* Hf2SnS3Se3 (space group Cm), sheet, 2 layers: PBE0@PBE calculated lowest direct band-gap energy E_dir 2.343 eV
* rock-salt NaBr, (110) surface, 4.3 Å thick film: HSE calculated lowest direct band-gap energy E_dir 5.049 eV; vs lab value: bulk NaBr (Fm-3m): band gap = 7.1 eV
* Sb2SeTe2 (space group R3m, #160): HSE calculated lowest direct band-gap energy E_dir 0.632 eV; vs lab value: Sb2SeTe2 (R-3m): band gap = 0.34 eV (296 K, optical transmission)
* zirconium tin sulfide (ZrSnS4) (space group Imma, #74): HSE06@PBE calculated lowest direct band-gap energy E_dir 1.163 eV
* Li2SiO3 (space group Cmc21, #36), (110) surface, 4.7 Å thick film: HSE06@PBE calculated lowest direct band-gap energy E_dir 5.442 eV
* Sb2SSeTe (space group P21/m, #11): HSE calculated lowest direct band-gap energy E_dir 0.449 eV
* Zn5S3SeTe (space group Imm2, #44), (100) surface, 3.9 Å thick film: GGA-PBEsol calculated lowest direct band-gap energy E_dir 1.782 eV
* Cd2STe (space group P3m1): r²SCAN calculated lowest direct band-gap energy E_dir 0.518 eV
* cristobalite-like GeSe2 (space group I-42d, #122), (110) surface, 8.2 Å thick film: HSE06@PBE calculated lowest direct band-gap energy E_dir 2.400 eV; vs lab value: bulk GeSe2 (P21/c): band gap = 2.5 eV (crystalline)
* scandium gallium oxide (ScGaO3) (space group R-3, #148), (11-20) surface, 10.4 Å thick film: LDA calculated lowest direct band-gap energy E_dir 2.950 eV
* sodium lithium cobalt oxide (Na2LiCo3O6) (space group C2/m, #12), (100) surface, 18.9 Å thick film: GGA-PBE calculated lowest direct band-gap energy E_dir 0.606 eV
* yttrium gallium aluminum nitride (Y2GaAlN4) (space group Cm, #8), (010) surface, 5.2 Å thick film: r²SCAN calculated lowest direct band-gap energy E_dir 1.599 eV
* magnesium vanadium oxide (MgV2O6) (space group C2/m, #12): GGA-PBEsol calculated lowest direct band-gap energy E_dir 2.710 eV
* orthorhombic CaCl2 (space group Pnnm, #58), (010) surface, 16.0 Å thick film: HSE06@PBE calculated lowest direct band-gap energy E_dir 6.911 eV; vs lab value: bulk CaCl2 (Pnnm): band gap = 10.5 eV (single crystal, XPS and quantum yield)
* cuprite-type Ag2O, (111) surface, 5.4 Å thick film: HSE06+D3(BJ)-ATM calculated lowest direct band-gap energy E_dir 1.670 eV; vs lab value: bulk Ag2O (Pn-3m): band gap = 1.4 eV
* zinc-blende HgSe (space group F-43m, #216), (110) surface, 4.4 Å thick film: RPBE calculated lowest direct band-gap energy E_dir 1.343 eV; vs lab value: bulk HgSe (F-43m): band gap = 0.0 eV (zero-gap material)